First-principles data

| crystal | space group | method | result | expt. |
|---|---|---|---|---|
| NaAlGe (sodium aluminum germanide) | #129 | AM05 | lattice parameter a 4.138 Å; c 7.404 Å | a = 4.163, c = 7.415 Å (anti-PbFCl type, single crystal, single-crystal XRD) |
| chalcostibite CuS₂Sb | - | revPBE | highest Γ phonon frequency (with NAC) 318 cm⁻¹ | - |
| BrCuSe₃ | #53 | r2SCANh | mean atomic volume 26.2 Å³ per atom | volume 24.80 Å³/atom (diffraction) |
| anatase O₂Ti | #141 | revTPSS | mean atomic volume 11.5 Å³ per atom | volume 12.01 Å³/atom (diffraction) |